Simulation summary

1. A15 AlMo<sub>3</sub> (Pm-3n), Fe substitutional on Mo, 4.17% Fe-doped: DFT-r2SCAN a-axis lattice constant 4.929 Å, ⟨d⟩ from the doped site to its 14 NNs 2.848 Å, relative change in volume per atom -0.966 %
2. Ca<sub>2</sub>VN<sub>3</sub> (calcium vanadium nitride) (Cmc2<sub>1</sub>), C substitutional on N (4-fold site), 1 of 18 replaced: DFT-HSE06 a-axis lattice constant 10.95 Å, unit cell dimension b 6.380 Å, unit cell dimension c 5.190 Å, ⟨d⟩ from the doped site to its 2 NNs 1.895 Å, relative change in volume per atom 0.864 %
3. CaAl2O4 (P21/m), Nb substituting for Ca, 1 in 4: DFT-HSE06 a-axis lattice constant 5.527 Å, unit cell dimension b 3.742 Å, unit cell dimension c 7.042 Å, ⟨d⟩ from the doped site to its 7 NNs 2.382 Å, relative change in volume per atom -1.077 %
4. gallium orthovanadate (Cmcm), Ge substitutional on Ga, 1 of 6 replaced: DFT-r2SCAN a-axis lattice constant 5.599 Å, unit cell dimension b 8.154 Å, unit cell dimension c 6.009 Å, ⟨d⟩ from the doped site to its 6 NNs 1.926 Å, relative change in volume per atom -0.195 %
5. Ba<sub>5</sub>Cr<sub>5</sub>O<sub>14</sub> (barium chromium oxide) (P-3m1), As substitutional on O (2-fold site), 1 of 14 replaced: DFT-r2SCAN (remark: not the ground state) a-axis lattice constant 5.750 Å, unit cell dimension c 12.61 Å, mean shortest interatomic distance from the doping site 2.169 Å, relative change in volume per atom 5.947 %
6. La6GaSn2, (10-10) film, about 7 Å thick (on the ordered crystal's own axes): DFT-PBEsol a-axis lattice constant 4.796 Å, unit cell dimension b 8.148 Å, avg. NN distance r<sub>NN</sub> 3.100 Å, vertical height h between the lowest and highest atoms 5.327 Å
7. GeSi5 (Amm2), Ga substituting for Ge, 1 in 12: DFT-r2SCAN a-axis lattice constant 6.384 Å, unit cell dimension b 3.849 Å, unit cell dimension c 20.06 Å, ⟨d⟩ from the doped site to its 4 NNs 2.397 Å, relative change in volume per atom -0.019 %
8. potarite (PdHg) (P4/mmm): DFT-r2SCAN a-axis lattice constant 3.056 Å, unit cell dimension c 3.781 Å [observed: a = 3.021, c = 3.707 Å (diffraction)]
9. Co<sub>3</sub>GaN (cobalt gallium nitride) (R-3m): DFT-r2SCAN a-axis lattice constant 5.265 Å, unit cell dimension c 6.445 Å
10. Zr<sub>4</sub>Ag intermetallic (I4/mmm): DFT-r2SCAN a-axis lattice constant 3.202 Å, unit cell dimension c 21.39 Å
11. 1T-hafnium(IV) sulfide, Si substitutional on S, 1 of 18 replaced: r2SCAN+D3(BJ) a-axis lattice constant 3.634 Å, unit cell dimension c 5.813 Å, ⟨d⟩ from the doped site to its 3 NNs 2.736 Å, relative change in volume per atom -1.622 %
12. Hf<sub>5</sub>MoN<sub>6</sub> (hafnium molybdenum nitride) (P-62m): DFT-r2SCAN a-axis lattice constant 5.344 Å, unit cell dimension c 5.506 Å, volumetric mass density 13.08 g/cc, avg. NN distance r<sub>NN</sub> 2.238 Å, smallest interatomic separation 2.235 Å
13. Ti<sub>2</sub>IrSi<sub>2</sub> (titanium iridium silicide) (C2/m): DFT-r2SCAN a-axis lattice constant 9.739 Å, unit cell dimension b 3.862 Å, unit cell dimension c 8.995 Å
14. delafossite CuAlO2 (R-3m), Se substituting for Al, 1 in 7: DFT-r2SCAN a-axis lattice constant 2.930 Å, unit cell dimension c 16.89 Å, ⟨d⟩ from the doped site to its 6 NNs 2.156 Å, relative change in volume per atom 5.713 %
15. SmCoIn<sub>5</sub> intermetallic (P4/mmm): DFT-PBEsol (remark: not the ground state) a-axis lattice constant 4.544 Å, unit cell dimension c 7.454 Å
16. Hf<sub>3</sub>VC<sub>4</sub> (hafnium vanadium carbide) (Pm-3m), Mn substitutional on Hf, 1 of 12 replaced: DFT-r2SCAN a-axis lattice constant 4.513 Å, ⟨d⟩ from the doped site to its 6 NNs 2.196 Å, relative change in volume per atom -1.713 %
17. HfGe<sub>2</sub>BiO<sub>8</sub>, (100) film, film thickness ~10 Å: DFT-PBEsol a-axis lattice constant 6.376 Å, unit cell dimension b 6.831 Å, avg. NN distance r<sub>NN</sub> 1.832 Å, vertical height h between the lowest and highest atoms 9.360 Å
18. HfZr<sub>2</sub>Ti<sub>5</sub>N<sub>4</sub> (hafnium zirconium titanium nitride) (Pmm2), Sn substitutional on Ti (site 4 of 4), 1 of 15 replaced: DFT-r2SCAN a-axis lattice constant 3.151 Å, unit cell dimension b 7.345 Å, unit cell dimension c 7.229 Å, ⟨d⟩ from the doped site to its 3 NNs 2.464 Å, relative change in volume per atom 1.506 %
19. SrAg5 (F-43m), Zr substituting for Sr, 1 in 4: DFT-r2SCAN a-axis lattice constant 7.877 Å, ⟨d⟩ from the doped site to its 16 NNs 3.176 Å, relative change in volume per atom -2.549 %
20. CuWO3F2 (P21/m), Ag substituting for Cu, 1 in 4: DFT-r2SCAN a-axis lattice constant 3.689 Å, unit cell dimension b 9.683 Å, unit cell dimension c 5.276 Å, ⟨d⟩ from the doped site to its 4 NNs 2.110 Å, relative change in volume per atom 1.652 %
21. hexagonal Mn<sub>3</sub>Ge: DFT-r2SCAN a-axis lattice constant 5.445 Å, unit cell dimension c 4.381 Å [observed: a = 5.347 Å (D0_19, composition Mn3.4Ge)]
22. PtAg<sub>3</sub> intermetallic (P-6m2), Mg substitutional on Ag (next to 12 Ag), 3.7% Mg-doped: DFT-r2SCAN a-axis lattice constant 2.826 Å, unit cell dimension c 9.576 Å, ⟨d⟩ from the doped site to its 12 NNs 2.863 Å, relative change in volume per atom -0.105 %
23. Pb<sub>3</sub>Se<sub>2</sub>Te (C2/m): DFT-HSE06 a-axis lattice constant 7.716 Å, unit cell dimension b 13.34 Å, unit cell dimension c 4.437 Å, volumetric mass density 8.068 g/cc, avg. NN distance r<sub>NN</sub> 3.094 Å, mean Se–neighbor distance (6 nearest neighbors) 3.116 Å
24. Ti<sub>9</sub>ScAl<sub>26</sub> intermetallic (I4/mmm): DFT-r2SCAN a-axis lattice constant 11.57 Å, unit cell dimension c 8.538 Å
25. RhSn<sub>2</sub> intermetallic (I4/mcm), Sc substitutional on Rh, 1 of 8 replaced: DFT-PBEsol a-axis lattice constant 6.493 Å, unit cell dimension c 5.671 Å, ⟨d⟩ from the doped site to its 10 NNs 2.891 Å, relative change in volume per atom 2.909 %
26. CrPt<sub>2</sub>Ni intermetallic (P4/mmm), Mn substitutional on Cr, 1 of 8 replaced: DFT-r2SCAN a-axis lattice constant 3.850 Å, unit cell dimension c 3.689 Å, ⟨d⟩ from the doped site to its 12 NNs 2.690 Å, relative change in volume per atom 0.062 %
27. Ga<sub>4</sub>In<sub>8</sub>B<sub>4</sub>As<sub>15</sub>N (Cm): DFT-r2SCAN a-axis lattice constant 13.82 Å, unit cell dimension b 7.863 Å, unit cell dimension c 13.91 Å
28. In<sub>2</sub>SnS<sub>5</sub> (indium tin sulfide) (P1), Se substitutional on S (site 2 of 5), 1 of 20 replaced: DFT-HSE06 a-axis lattice constant 6.399 Å, unit cell dimension b 6.540 Å, unit cell dimension c 6.886 Å, ⟨d⟩ from the doped site to its 2 NNs 2.536 Å, relative change in volume per atom 0.561 %
29. NiBaSe<sub>2</sub>O<sub>8</sub> (R-3), N substitutional on O (3-fold site), 1 of 32 replaced: DFT-r2SCAN a-axis lattice constant 5.002 Å, unit cell dimension c 22.54 Å, mean shortest interatomic distance from the doping site 1.760 Å, relative change in volume per atom 0.109 %
30. Ca4LaB3O10 (Cm), S substituting for O (site 2 of 6), 10% S: DFT-HSE06 a-axis lattice constant 8.581 Å, unit cell dimension b 15.83 Å, unit cell dimension c 3.710 Å, mean shortest interatomic distance from the doping site 1.869 Å, relative change in volume per atom 6.454 %
31. FeIr<sub>4</sub> intermetallic (C2/m), Zn substitutional on Fe, 1 of 6 replaced: DFT-r2SCAN a-axis lattice constant 8.504 Å, unit cell dimension b 3.836 Å, unit cell dimension c 6.017 Å, ⟨d⟩ from the doped site to its 12 NNs 2.716 Å, relative change in volume per atom 0.246 %
32. Y<sub>2</sub>AuIn<sub>8</sub> intermetallic (Cmmm): DFT-PBEsol a-axis lattice constant 6.607 Å, unit cell dimension b 6.619 Å, unit cell dimension c 11.95 Å